TeSe2O6 (P21, no. 4) | r2SCAN+rVV10 | calculated smallest direct gap 3.78 eV
Rb2TlInSe4 (I-42m, no. 121) | DFT-r2SCAN | calculated smallest direct gap 1.75 eV
lithium metagallate (Cm, no. 8) | DFT-HSE06 | calculated smallest direct gap 3.48 eV | ρ 4.21 g cm⁻³ [experimental value: LiGaO2 (orthorhombic, Pna21): band gap = 5.6 eV; LiGaO2 (orthorhombic, class 2mm, Pna21): density = 4.19 g/cm³]
AcTiO3 (Pnma, no. 62) | DFT-HSE06 | calculated smallest direct gap 0.92 eV
Ba6Mn5O13 (C2, no. 5) | DFT-r2SCAN | calculated smallest direct gap 1.42 eV | calculated energy gap including spin-orbit interaction 1.34 eV
ordered Sn0.75Ge0.25S (R3, no. 146) | r2SCANh | calculated smallest direct gap 2.07 eV | calculated energy gap including spin-orbit interaction 2.00 eV | ρ 4.69 g cm⁻³ | energy relative to the most stable decomposition products 37 meV per atom [experimental value: Sn0.75Ge0.25S (Pnma): smallest direct gap = 1.31 eV (nanostructure, diffuse reflectance), band gap = 1.27 eV (nanostructure, diffuse reflectance)]
ordered Na0.5Li0.5VMoO6 (P1, no. 1) | DFT-HSE06 | calculated smallest direct gap 3.44 eV
ordered Hg0.25Cd0.5Zn0.25Se (P-42m, no. 111) | DFT-HSE06 | calculated smallest direct gap 1.18 eV
KMoSbO5 (P21/c) | DFT-HSE06 | calculated smallest direct gap 4.39 eV
ScRu2Sb (Fm-3m, no. 225) | DFT-HSE06 | calculated smallest direct gap 0.23 eV
ThSnNSeI (Pmmn, no. 59) | DFT-HSE06 | calculated smallest direct gap 1.32 eV | ρ 6.55 g cm⁻³ | energy relative to the most stable decomposition products 32 meV per atom
Ga3SbP2 (Imm2) | DFT-HSE06 | calculated smallest direct gap 1.43 eV | calculated energy gap including spin-orbit interaction 1.35 eV | ρ 4.74 g cm⁻³ | energy relative to the most stable decomposition products 47 meV per atom [experimental value: Ga3SbP2 (alloy, F-43m): band gap = 1.7 eV (film, spectroscopic ellipsometry), band gap = 1.65 eV (film)]
AcCrO3 (Pm-3m, no. 221) | DFT-PBEsol | calculated smallest direct gap 1.35 eV
BaSn5S6 (P21, no. 4) | DFT-HSE06 | calculated smallest direct gap 1.79 eV
Fe2Si3 (P-4c2, no. 116) | DFT-HSE06 | calculated smallest direct gap 1.17 eV
KMg3GeAs (P4/nmm, no. 129) | DFT-HSE06 | calculated smallest direct gap 1.18 eV
TlYTe4 (P4/mcc, no. 124) | DFT-HSE06 | calculated smallest direct gap 1.21 eV
(NO)(CO2)(BF4) (P21/m) | DFT-HSE06 | calculated smallest direct gap 3.93 eV
InAlO3 (Pnma, no. 62) | DFT-HSE06 | calculated smallest direct gap 4.38 eV | calculated energy gap including spin-orbit interaction 4.37 eV
germanium(II) sulfide (Cmcm, no. 63) | DFT-HSE06 | calculated smallest direct gap 0.87 eV [experimental value: GeS (Pnma): smallest direct gap = 1.7 eV (single crystal, 20 K, photoreflectance)]
Tl2CdGeTe4 (I-42m) | DFT-HSE06 | calculated smallest direct gap 0.98 eV
Cs2AuIn3Te6 (C2/c, no. 15) | DFT-HSE06 | calculated smallest direct gap 1.70 eV | calculated energy gap including spin-orbit interaction 1.47 eV
Pb2O3 (P21/c) | DFT-HSE06 | calculated smallest direct gap 2.27 eV | ρ 9.84 g cm⁻³ | energy relative to the most stable decomposition products 28 meV per atom [experimental value: density = 10.05 g/cm³ (monoclinic)]
Hf4O5N2 (I4cm, no. 108) | DFT-HSE06 | calculated smallest direct gap 4.22 eV
Hf3Ni3Sb4 (I-43d, no. 220) | DFT-HSE06 | calculated smallest direct gap 0.99 eV
K3Bi2InS6 (C2/m, no. 12) | DFT-HSE06 | calculated smallest direct gap 2.53 eV
Fe(OH)F (R3m) | DFT-HSE06 | calculated smallest direct gap 3.54 eV
ZnInNS (R3m, no. 160) | DFT-HSE06 | calculated smallest direct gap 1.03 eV
Sr2CaLa2Ce3O12 (Amm2) | DFT-r2SCAN | calculated smallest direct gap 2.35 eV
C4H4BBr (P21212) | DFT-HSE06 | calculated smallest direct gap 2.60 eV
DyBi2O4Cl (P4/mmm, no. 123) | DFT-HSE06 (remark: 4f levels left out) | calculated smallest direct gap 2.76 eV
diantimony triselenide (C2/m, no. 12), spin-restricted | r2SCAN+rVV10 | calculated smallest direct gap 0.72 eV [experimental value: Sb2Se3 (orthorhombic, Pnma): smallest direct gap = 1.17 eV (298 K)]